At the LAK level, ScRhNiIn (F-43m, cubic) shows an atomic volume of 16.7 Å^3/atom.
According to PET-OMat-S (machine-learned potential), NiTi martensite has an atomic volume of 13.7 Å^3/atom. When it is measured, the volume is 13.64 Å³/atom (diffraction).